Mg2Pt6B (magnesium platinum boride) (#225), substitutional silver impurity at the magnesium site, 1 in 8; optPBE-vdW (remark: doubtful: it includes the strain energy of another functional's geometry); substitutional energy 2.6 eV
InNiSb (indium nickel antimonide) (#216), (110) surface plane, 4.4 Å film; DFT (r2SCAN); average nearest-neighbor distance 2.583 Å; distance between the top and bottom atomic planes of the slab 2.349 Å; minimum nearest-neighbour distance 2.571 Å
RuB (ruthenium boride), film, in (11-20) orientation,, about 7 Å thick, with Os for the outermost Ru; DFT (r2SCAN); vacuum work function 4.8 eV
Ag2PbSnCl6 (silver lead tin chloride) (#146), neutral chlorine vacancy (site 1 of 2), 30-atom cell; DFT (r2SCAN); average outward relaxation of the first-neighbor shell around the defect -0.677 Å; greatest distance moved by any host atom 1.306 Å
La3Ga2Ge4 (C2/m), (001) surface, 8.5 Å film; DFT (r2SCAN); surface energy γ 0.6 J m⁻²
LaTl5S4 (P-1), neutral O interstitial, 30-atom cell; DD-RSH-CAM; computed maximum bandgap in the neighbourhood of the Fermi energy 1.834 eV; computed HOMO-LUMO gap 1.834 eV
1T-HfTe2 (P-3m1), Fe substituting for Hf, 1 in 9; DFT (PBEsol) (remark: doubtful: the run may have ended in a false, metastable or unconverged electronic or spin state); electronic density of states near the Fermi level (within about 0.4 eV) 0.436 states/eV per atom; net spin magnetic moment per cell 0.000 Bohr magnetons; largest local magnetic moment (spin contribution) 0.000 Bohr magnetons
K2PdF3Br (#38), (010) surface plane, 19.8 Å film; hybrid DFT (HSE06); surface energy γ 0.3 J m⁻²
rock-salt ZnO (Fm-3m), neutral O vacancy, 32-atom cell; mBJ; computed maximum bandgap in the neighbourhood of the Fermi energy 2.439 eV; computed HOMO-LUMO gap 2.439 eV; vs observed: undoped ZnO (hexagonal, P63mc): band gap = 3.3 eV
HgZn2S3 (mercury zinc sulfide) (#25), neutral sulfur vacancy (site 3 of 4), 48-atom cell, from the pure elements; DFT (r2SCAN); E_form 1.9 eV
Co2NiCu (P3m1), (11-20) surface, 3.7 Å film; DFT (r2SCAN); vacuum work function 4.4 eV
intermetallic Ti2Zn3Al3 (#47); AM05 (remark: doubtful: the average over energy may be far from the value at the Fermi level itself, and can even change the other way); electronic density of states near the Fermi level (within about 0.4 eV) 0.360 states/eV per atom
InGeTe (#166), freestanding sheet, 1 layer; PBEsol+D3(BJ); ΔE_f 0.0 eV atom⁻¹
intermetallic CoPd2Al3 (#123), (110) surface plane, 6.2 Å film; DFT (PBEsol); vacuum work function 4.9 eV
intermetallic AgAl (#227); PET-OMat-S (machine-learned potential); atomic volume 17 Å³/atom; vs observed: AgAl (R-3m): volume = 17.18 Å³/atom (diffraction)
intermetallic Sc2IrNi2Pt (#12); PET-OMat-S (machine-learned potential); elastic Debye temperature θ_D 346.6 K
CuO (copper oxide) (#87), (100) surface plane, 3.4 Å film; hybrid DFT (HSE06) (remark: doubtful: it includes the strain energy of another functional's geometry); surface energy γ 0.3 J m⁻²
SrMgIrO6 (P312), (11-20) surface, 10.4 Å film; DFT (r2SCAN); surface energy γ 0.5 J m⁻²
intermetallic Hf5PtZn4 (#123); DFT (r2SCAN); cell length a 3.333 Å; unit cell dimension c 16.01 Å
LaPd2Ga (R-3m), (11-20) surface, 13.1 Å film; rev-vdW-DF2; vacuum work function 3.8 eV
Pb2Se5 (lead selenide) (#1); BEEF-vdW; computed maximum bandgap in the neighbourhood of the Fermi energy 0.234 eV; computed HOMO-LUMO gap 0.234 eV
wolframite-type GaTaO4 (P2/c), La substituting for Ta, 1 in 8; DFT (r2SCAN); net spin magnetic moment per cell 2 Bohr magnetons; largest local magnetic moment (spin contribution) 0.398 Bohr magnetons
YGaAl6N8 (yttrium gallium aluminum nitride) (#111), substitutional barium impurity at the yttrium site, 1 in 4; DFT (PBEsol); net spin magnetic moment per cell 1 Bohr magnetons; largest local magnetic moment (spin contribution) 0.142 Bohr magnetons
Ni2Ge3O8 (#12); MACE-MPA-0 (machine-learned potential) (remark: without LO-TO splitting); ω_max(Γ) 690 cm^-1
Au2GeSb (#166), neutral antimony vacancy, 28-atom cell; MS-PBEl (remark: doubtful: the cell's symmetry or starting geometry may have kept it from a lower structure); electronic density of states near the Fermi level (within about 0.4 eV) 0.501 states/eV per atom
Ca2SiO4 (C2/c), (001) surface, 5.9 Å film; hybrid DFT (HSE06); average nearest-neighbor distance 1.816 Å; distance between the top and bottom atomic planes of the slab 4.861 Å; minimum nearest-neighbour distance 1.622 Å
Ga4AlP4As (#119), neutral gallium interstitial, 50-atom cell, from the pure elements; DFT (PBEsol); E_form 3.1 eV
intermetallic MgPd5Ag4 (#123), (110) surface plane, 6.7 Å film; r2SCAN+SOC (remark: doubtful: the cells may differ in a second way, such as a distortion that only some of them made, so their differences needn't come from the stated change); electronic density of states near the Fermi level (within about 0.2 eV) 0.247 states/eV per atom
Tl2HfCl4Br2 (#12); vdW-DF-C09; atomic volume 28 Å³/atom
intermetallic YZr4Ru5 (#123); MACE-MPA-0 (machine-learned potential); elastic tensor component C44 54.58 GPa; Poisson's ratio (Hill) 0.307; longitudinal acoustic velocity (polycrystalline average) 5.509 km s⁻¹; transverse sound velocity v_t of the polycrystalline aggregate 2.906 km s⁻¹; elastic Debye temperature θ_D 368.5 K
PtS2 (platinum sulfide) (#166), freestanding sheet, 1 layer; evGW0@r2SCAN; computed band gap 3.5 eV; vs observed: PtS2 (1T layered, P-3m1): band gap = 1.03 eV (few layers, film, 3.8 nm, 77 K, STS)
Cs2SnCl4Br2 (#139); DD-r2SCANH; computed HOMO-LUMO gap 4.973 eV